Simulation summary

[PBE] α-GaF3 (remark: without LO-TO splitting): highest-frequency Γ mode without LO–TO splitting = 623 cm⁻¹
[PBEsol] ZrTaSi2 in Cmmm, #65: ⟨v_F⟩ = 5.035 10⁵ m/s
[PBEsol] BaCaTi2O6 in Fm-3m, #225 (remark: doubtful): harmonic average of the effective mass of holes over crystal directions = 0.920 m_e
[HSE06@PBE] Mg2HfZrO6 in P4/mmm, #123: computed energy band gap = 2.1 eV
[PBE] NbNi12Ga3 in P4/mmm: lattice parameter a = 3.617 angstrom, length of lattice vector c = 14.26 angstrom
[PBE+D3] Sr3NCl3 in Pm-3m (remark: doubtful: it includes the strain energy of another functional's geometry): E_form = -1.8 eV/atom
[PBEsol] Sc2GaAlN4 in P3m1, #156: lattice parameter a = 3.318 angstrom, length of lattice vector c = 10.48 angstrom, volumetric mass density = 4.034 g/cm³, average nearest-neighbor distance = 1.975 angstrom, smallest first-neighbour distance of gallium = 1.970 angstrom, longest Ga bond length in the first coordination shell = 1.998 angstrom
[PBEsol] Mn2AuAl in Pmmm, #47, (001) biaxial strain, ε = +0.75%: magnetic moment = 1.5 μB/atom
[LDA] willemite-II Si3N4, (001) biaxial strain, ε = -2%: strain energy = 8.390 meV per atom, mean biaxial stress (tension positive) = -7.023 GPa
[PBE+D3(BJ)] NaHgP in P63mc (remark: doubtful: it includes the strain energy of another functional's geometry): E_form = -0.2 eV/atom
[B3PW91] 2H-SiC in P63mc, at 10 GPa: computed energy band gap = 3.7 eV [observed: SiC (2H, P63mc) at ambient pressure: band gap 3.3 eV (298 K, indirect, approximate)]
[SevenNet-l3i5 (machine-learned potential)] ZrPb3 in I4/mmm: C11 = 76.28 GPa, C12 = 80.14 GPa, C13 = 39.47 GPa, C33 = 79.96 GPa, C44 = 6.39 GPa
[rev-vdW-DF2] WO3 in P4/nmm: average volume per atom = 14 Å^3/atom [observed: volume 13.83 Å³/atom (diffraction)]
[PBE] EuBi2O4Br in P4/mmm: lattice parameter a = 3.949 angstrom, length of lattice vector c = 9.414 angstrom, volumetric mass density = 8.073 g/cm³, average nearest-neighbor distance = 2.443 angstrom [observed: a = 3.901, c = 9.179 Å (powder X-ray diffraction)]
[revPBE+D3(BJ)] PTeAsSe2, isolated sheet, +1.5% in-plane uniaxial strain perpendicular to the shortest lattice vector (remark: doubtful: the k-points may have missed a band edge, or a crossing of bands): ionisation energy = 4.6 eV
[PBEsol] BiSbS4 in P-6m2: DOS within ~0.2 eV of E_F = 0.629 states/eV per atom
[PET-OMat-S (machine-learned potential)] ordered Sn0.25Ge0.75O2 in P2, #3, uniaxially strained by -1% along [001]: average volume per atom = 10 Å^3/atom
[EAM (force field)] Fe5Co4Pt in P4/mmm (remark: doubtful: it relaxed to a cell whose proportions differ from the given one's by over 8%): B_0 = 204 GPa
[PBEsol] WNbTe4, sheet: work function φ = 5.0 eV
[r²SCAN] cubic perovskite BaNbO3 in Pm-3m (remark: doubtful: two programs disagree under PBEsol): B_0 = 185 GPa
[PBEsol] AuCu2 in Fm-3m, #225: DOS within ~0.2 eV of E_F = 0.287 states/eV per atom, ⟨v_F⟩ = 8.749 10⁵ m/s
[r2SCAN+D3(BJ)] LaYO3 in P-3m1, +0.8% biaxial strain in the (0001) plane: CBM effective mass = 1.02 m_e
[r²SCAN] Pb3ZrTi2O9 in Cmmm, #65, pressure: 1.5 GPa: lattice parameter a = 5.663 angstrom, unit-cell edge length b = 16.97 angstrom, length of lattice vector c = 4.026 angstrom, volumetric mass density = 8.176 g/cm³, average nearest-neighbor distance = 2.092 angstrom, smallest first-neighbour distance of lead = 2.528 angstrom
[PBE] cubic BaZrO3 in Pm-3m, at 8 GPa, started as R3m: computed minimum direct band gap = 3.432 eV [observed: BaZrO3 (cubic perovskite, Pm-3m) at ambient pressure: smallest direct gap 4.89 eV (UV-visible transmittance)]
[LDA] Hf2NbTiO8 in P-42m, #111, +1.5% (001) biaxial strain, out-of-plane dimension fixed (remark: doubtful): DOS within ~0.4 eV of E_F = 0.374 states/eV per atom
[SevenNet-0 (machine-learned potential)] LaYAl2O6 in I-42m, #121 (remark: without LO-TO splitting): highest-frequency Γ mode without LO–TO splitting = 736 cm⁻¹
[PET-OMat-S (machine-learned potential)] Cu6AlBi in Pmm2: B_0 = 96 GPa
[SCAN] Au2Pb in Fd-3m, #227, (110) biaxial strain, ε = +3.6%: average volume per atom = 22 Å^3/atom [observed: unstrained Au2Pb (Fd-3m): volume 20.75 Å³/atom (diffraction)]
[PBEsol] EuCuP in P63/mmc, #194: magnetic moment = 2.3 μB/atom
[PBE] Y3Sc4N7 in R-3m, #166, R-3m site ordering, fraction of unlike pairs = 14%: volumetric mass density = 5.011 g/cm³, average nearest-neighbor distance = 2.338 angstrom, lattice parameter a = 3.317 angstrom, length of lattice vector c = 56.82 angstrom
[PBE+D3(BJ)] SnTiNb2S8 in P3m1, #156: E_form = -1.0 eV/atom
[PBE] ReSSe, isolated sheet (remark: doubtful): work function φ = 4.3 eV